DFT results

sodium niobate [#38], uniaxially strained by -1% along [010] by PET-OMat-S (machine-learned potential) => V/N 13.0 Å^3/atom [measured: unstrained NaNbO3 (Pbcm): volume 11.88 Å³/atom (diffraction)]
ordered Ga0.8In0.2As0.4Sb0.6 [#160] by PET-MAD-S 1.6 (machine-learned potential) => V/N 27.6 Å^3/atom
indium nitride [#216] by MACE-MPA-0 (machine-learned potential) => V/N 16.2 Å^3/atom [measured: InN (P63mc): volume 15.39 Å³/atom (diffraction)]
In2Cu [#225], Fm-3m starting geometry, optimized at 20 GPa by MACE-MPA-0 (machine-learned potential) => V/N 18.0 Å^3/atom
YPb3 [#221] by PET-OMat-S (machine-learned potential) => V/N 29.4 Å^3/atom [measured: volume 27.89 Å³/atom (diffraction)]
YSc2AlN4 [#5], +1.5% (100) biaxial strain by PET-MAD-S 1.6 (machine-learned potential) => V/N 11.8 Å^3/atom
Li3N [P6/mmm], -1% uniaxial strain along [0001] by PET-MAD-S 1.6 (machine-learned potential) => V/N 10.8 Å^3/atom [measured: unstrained Li3N (P6/mmm): volume 11.36 Å³/atom (diffraction)]
EuGe2-type calcium disilicide, -0.75% (11-20) biaxial strain by DFT (LDA) => V/N 20.1 Å^3/atom [measured: unstrained CaSi2 (P-3m1): volume 22.25 Å³/atom (diffraction)]
zinc metasilicate [#44] by PET-OMat-S (machine-learned potential) => V/N 9.0 Å^3/atom [measured: ZnSiO3 (C2/c): volume 11.05 Å³/atom (diffraction)]
orthorhombic InS [Pnnm], at 1 GPa by SevenNet-0 (machine-learned potential) => V/N 24.5 Å^3/atom [measured: InS (Pnnm) at ambient pressure: volume 23.29 Å³/atom (diffraction)]
scandium niobate [#115], P = 4 GPa by MACE-MPA-0 (machine-learned potential) => V/N 10.6 Å^3/atom
MgSn3O4 [#8] by PBE+D3(BJ) => V/N 16.0 Å^3/atom